Calculated properties

Ga2Te5 in Cmc21 | HSE06+D3 | calculated energy band gap: 1.30 eV [experiment: Ga2Te5 (I4/m): smallest direct gap 1.36 eV (film, optical absorption corrected for scattering)]
In2Te5 in C2/m | HSE06+D3 | calculated energy band gap: 1.21 eV